DFT results

formula, space group, case, functional, remark, result, experiment
β-iron monoboride, -, -, r²SCAN+D4, in its own antiferromagnetic order, net spin moment 0.00 μB per atom, saturation moment per atom = 0.56 μB (extrapolated to 0 K)
villiaumite (sodium fluoride), -, using the r²SCAN-relaxed structure, G₀W₀@HSE06, -, calculated electronic band gap 12.37 eV, band gap = 11.5 eV
yttrium dialuminide, "Fd-3m, No. 227", -, r2SCAN, -, bulk modulus K 86 GPa, bulk modulus = 80 GPa
1T-stannic sulfide, -, -, HSE06, -, calculated direct gap E_g^dir 2.78 eV, "smallest direct gap = 2.88 eV (CdI2 type, single crystal, forbidden direct transitions, optical absorption)"
Rb₂In₂Te₆O₁₆, "P-1, No. 2", -, PBE, -, ΔE_f -1.25 eV/atom, -
zinc telluride, -, -, optB88-vdW, -, bulk modulus K 45 GPa, bulk modulus = 51 GPa (zincblende)
rhombohedral SbI3, R-3, -, "HSE06, corrected for spin-orbit coupling", -, ΔE_f -0.37 eV/atom, formation enthalpy = -100 kJ/mol (298 K)
AgTe, Pnma, -, RPBE, it relaxed far from the starting structure, ΔE_f -0.05 eV/atom, -
smithsonite (ZnCO3), R-3c, -, PBE, -, ΔE_f -1.40 eV/atom, formation enthalpy = -194.2 kcal/mol (298 K)
calcium aluminum silicon nitride, "Cc, No. 9", -, r²SCAN-L, -, lattice parameter along the a axis 9.839 Å; lattice parameter b 5.642 Å; c 5.035 Å; β 90.13 °, -
monazite-type cerous phosphate, -, -, AM05, -, site-resolved spin magnetic moment of Ce 0.94 μB, -
monoclinic dicopper tin trisulfide, -, -, r²SCAN+D4, -, atomic volume 19.7 Å³/atom, volume = 20.11 Å³/atom (diffraction)
TlAsSe₂, "P2₁/c, No. 14", -, PBEsol, -, atomic volume 26.3 Å³/atom, "volume = 27.29 Å³/atom (293 K, diffraction)"
cubic titanium(IV) bromide, -, -, PBE0, -, calculated direct gap E_g^dir 4.90 eV, -
disodium hexatitanate, "C2/m, No. 12", using the r²SCAN-relaxed structure, r²SCAN0, -, calculated electronic band gap 5.71 eV, band gap = 3.5 eV (powder)
bismuthinite (bismuth sulphide), "Pnma, No. 62", -, "r²SCANh, Reuss's bound, as under hydrostatic pressure", -, bulk modulus K 25 GPa, bulk modulus = 36.6 GPa